Calculated properties

GaAl2PAs2 [I-4m2], +3.6% biaxial strain in the (001) plane | DFT (r2SCAN) | mean atomic volume 23 Å3/atom
BaCaAg4S4 [C2/m] | AM05 | mean atomic volume 22 Å3/atom
titanium vanadium carbide TiVC [Cmmm] | DFT (r2SCAN) | mean atomic volume 12 Å3/atom
sodium gold fluoride NaAuF6 [R-3m], at 1.5 GPa | DFT (LDA) | mean atomic volume 12 Å3/atom
L21 YAg2In | PET-MAD-S 1.6 (machine-learned potential) | mean atomic volume 21 Å3/atom; vs expt.: volume 20.66 Å³/atom (diffraction)
calcium lanthanum niobium oxide Ca2LaNbO6 [R3], -1% biaxial strain in the (0001) plane | DFT (LDA) | mean atomic volume 14 Å3/atom
RbMoTeO6 [P312], +0.5% uniaxial strain along [0001] | OFR2 | mean atomic volume 17 Å3/atom
cadmium mercury zinc selenide Cd3HgZn2Se6 [Cm] | r2SCAN+SOC | mean atomic volume 27 Å3/atom
barium magnesium indium germanide BaMgIn2Ge [Imm2] | DFT (PBEsol) | mean atomic volume 27 Å3/atom
Y-Cu-Zn compound Y3CuZn2 [P-3m1] | SOGGA | mean atomic volume 21 Å3/atom
Fe-Co-Sn compound Fe2Co3Sn [P-3m1] | TM | mean atomic volume 12 Å3/atom
C7Si [R3m] | hybrid DFT (HSE06) | mean atomic volume 7 Å3/atom
A15 Ta3Au, +0.5% uniaxial strain along [001] | DFT (PBEsol) | mean atomic volume 17 Å3/atom; vs expt.: unstrained Ta3Au (Pm-3n): volume 17.78 Å³/atom (diffraction)
yttrium titanium germanide YTiGe [P4/nmm] | optB88-vdW | mean atomic volume 21 Å3/atom; vs expt.: volume 20.85 Å³/atom (diffraction)
CaAl2O4 [P21/m], +0.8% biaxial strain in the (001) plane | DFT (r2SCAN) | mean atomic volume 10 Å3/atom; vs expt.: unstrained CaAl2O4 (P21/c): volume 12.76 Å³/atom (diffraction)
BaIrAs2 [R-3m] | r2SCAN+SOC | mean atomic volume 23 Å3/atom
hafnium zirconium platinum selenide HfZrPtSe6 [P3m1], -0.5% biaxial strain in the (0001) plane | optPBE-vdW | mean atomic volume 25 Å3/atom
L12 VRh3 | HSE12 | mean atomic volume 13 Å3/atom; vs expt.: volume 13.66 Å³/atom (diffraction)
Ca-La-Ir compound CaLaIr2 [Fm-3m] | r2SCAN+rVV10 | mean atomic volume 21 Å3/atom
InGa3PSb3 [Pmm2] | PET-MAD-S 1.6 (machine-learned potential) | mean atomic volume 28 Å3/atom
NaHSe [R3m] | DFT (PBEsol) | mean atomic volume 19 Å3/atom
L10 TaIr | rSCAN | mean atomic volume 16 Å3/atom; vs expt.: TaIr (Pmma): volume 15.47 Å³/atom (diffraction)
ScAgS2 [C2] | vdW-DF3-opt1 | mean atomic volume 19 Å3/atom
K2YBiSe2S2 [P2/m] | DFT (r2SCAN) | mean atomic volume 28 Å3/atom